formula  symmetry  functional  result  observed
SrAuSi₃  I4mm, #107  revPBE  a-axis lattice constant 4.480 angstrom; c 10.017 angstrom  a = 4.409, c = 9.947 Å
beta-MnS  F-43m  BEEF-vdW  a-axis lattice constant 5.567 angstrom  a = 5.6 Å (β, cF8)
L12 ThRh₃  -  HSE  a-axis lattice constant 4.085 angstrom  a = 4.148 Å (L1_2)
spinel FeCr₂S₄  Fd-3m, #227  OFR2  a-axis lattice constant 9.837 angstrom  a = 9.989 Å (180 K, high-resolution synchrotron powder diffraction)
Pd₃P₂S₈  P-3m1, #164  optB86b-vdW  a-axis lattice constant 6.857 angstrom; c 7.300 angstrom  a = 6.836, c = 7.239 Å (diffraction)
tetragonal CeC₂  I4/mmm, #139  r2SCAN-L  a-axis lattice constant 3.836 angstrom; c 6.402 angstrom  a = 3.878, c = 6.473 Å (tetragonal)
Th3P4-type La₃Te₄  -  optB88-vdW  a-axis lattice constant 9.694 angstrom  a = 9.634 Å (Th3P4 type)
alpha-Cd₃P₂  P4₂/nmc, #137  GGA-PBEsol  a-axis lattice constant 8.701 angstrom; c 12.221 angstrom  a = 8.74, c = 12.28 Å (D5_9)
Heusler Ni₂TiSn  -  HSE  a-axis lattice constant 6.056 angstrom  a = 6.09 Å (L2_1)
K₃SmGa₃B₁₂S₁₂I  P6₃22, #182  r2SCANh  a-axis lattice constant 12.917 angstrom; c 9.313 angstrom  a = 12.921, c = 9.318 Å (293 K, diffraction)
marcasite-type OsSb₂  -  RPBE  a-axis lattice constant 6.044 angstrom; unit-cell parameter b 6.798 angstrom; c 3.276 angstrom  a = 5.941, b = 6.687, c = 3.211 Å (diffraction, on the paper's own axes)
hexagonal close-packed Tm  -  r2SCANh  a-axis lattice constant 3.533 angstrom; c 5.696 angstrom  a = 3.544, c = 5.573 Å (hcp, 298 K)